First-principles data

Within DFT (r2SCAN), 3R-CuCNS is found to have a V/N of 16.9 Å^3/atom. As measured, CuCNS (Pbca) has a volume of 16.53 Å³/atom (diffraction).

Within SCAN, MoPt2Au2 in P-3m1 (-1% uniaxial strain along [1-100]) is found to have a density of states N(E) averaged over approximately EF ± 0.2 eV of 0.792 states/eV per atom.